We ran DFT-PBE on orthorhombic CaFeOS (Cmc2_1, #36) (under biaxial strain of -1.5% in the (001) plane) and found that its volume is 16.7 Å^3/atom. Measurements on unstrained CaFeOS (P63mc) find a volume of 17.29 Å³/atom (293 K, diffraction). We ran DFT-PBEsol on Y2Se2Te (I-4m2) (at 2 GPa) and found that its volume is 31.6 Å^3/atom. When hcp Ni (P63/mmc) is calculated with PW91, the volume is 10.9 Å^3/atom. When Ni (Fm-3m) is measured, the volume is 10.94 Å³/atom (293 K, diffraction). We ran PET-MAD-S 1.6 (machine-learned potential) on orthorhombic CsAuCuCl3 (Ama2, #40) ([100] axis strained uniaxially by -1.6%) and found that its volume is 28.6 Å^3/atom. When orthorhombic HfTaSi4 (F222, #22) is calculated with DFT-PBE, the volume is 15.4 Å^3/atom. When monoclinic Li4AgAlSn2 (C2/m, #12) is calculated with DFT-PBEsol, the volume is 19.0 Å^3/atom. When trigonal HfZr2N3 (P-3m1, #164) is calculated with DFT-PBE, the volume is 12.0 Å^3/atom. We ran GFN1-xTB (tight binding) on trigonal ordered Sn0.125Si0.875C (P3m1, #156) (under biaxial strain of +1.2% in the (0001) plane) and found that its volume is 11.7 Å^3/atom. When Dion–Jacobson RbLaTa2O7 (under biaxial strain of +2% in the (110) plane) is calculated with DFT-PBEsol, the volume is 15.7 Å^3/atom. We ran DFT-PBE on cubic NbAl2 (Fm-3m, #225) and found that its volume is 20.3 Å^3/atom. We ran DFT-PBEsol on KNaS (Pnma) and found that its volume is 24.5 Å^3/atom. We ran DFT-PBE on rhombohedral BiAlO3 (R3c) (at 2.5 GPa, started as R3c) and found that its volume is 11.2 Å^3/atom. When cubic MoO2 (Fd-3m, #227) is calculated with r²SCAN+D3(BJ), the volume is 11.3 Å^3/atom. In the lab, MoO2 (P21/c) shows a volume of 10.83 Å³/atom (diffraction). We ran DFT-PBEsol on trigonal ordered Si0.5Ge0.5 (P3m1, #156) (at 1 GPa) and found that its volume is 21.2 Å^3/atom. We ran PET-OMat-S (machine-learned potential) on monoclinic HfTiSiGe (Pm, #6) and found that its volume is 16.7 Å^3/atom. When monoclinic Cd3STe2 (Cm, #8) (at 1 GPa) is calculated with PET-MAD-S 1.6+D3(BJ) (machine-learned potential), the volume is 30.4 Å^3/atom. We ran DFT-PBEsol on wurtzite AlP (P6_3mc, #186) ([1-100] axis strained uniaxially by +2%) and found that its volume is 20.7 Å^3/atom. When cubic ZrNi4Sn (F-43m, #216) is calculated with DFT-PBEsol, the volume is 13.3 Å^3/atom. When tetragonal RuFe2Ni (P4/mmm, #123) (at 15 GPa) is calculated with DFT-PBE, the volume is 11.3 Å^3/atom. When trigonal ZnGeNAs (P3m1, #156) (at 5 GPa) is calculated with DFT-PBE, the volume is 16.4 Å^3/atom. When orthorhombic ordered Sn0.125Ge0.875 (Amm2, #38) is calculated with rev-vdW-DF2, the volume is 25.4 Å^3/atom. When rhombohedral LiNbN2 (R-3m, #166) is calculated with DFT-PBE, the volume is 10.5 Å^3/atom. When WMoSe4 (P-6m2) is calculated with PBE+D3(BJ), the volume is 19.8 Å^3/atom. When tetragonal Zr2HfSiO8 (I-4, #82) is calculated with DFT-PBE, the volume is 10.9 Å^3/atom.